First-principles data

We ran DFT-PBEsol on vacancy-ordered double perovskite cesium hafnium iodide and found that its atomic volume is 43 A^3/atom. In the lab, it shows a volume of 43.46 Å³/atom (diffraction).
We ran DFT-HSE06 on Sr2AsI (R-3m, #166) and found that its lowest optical phonon frequency at Γ (imaginary shown as negative) is 52.55 cm^-1.
We ran PBEsol+DMFT on FeHCl6 (C2/m) (at 2 GPa) and found that its maximum dynamically screened moment of a d shell in the paramagnetic state is 3.142 Bohr magnetons and its largest instantaneous d-shell magnetic moment is 3.384 Bohr magnetons.
We ran MACE-MPA-0 (machine-learned potential) on Ti3VC2N2 (Cmmm) and found that its formation enthalpy is -1.3 eV per atom.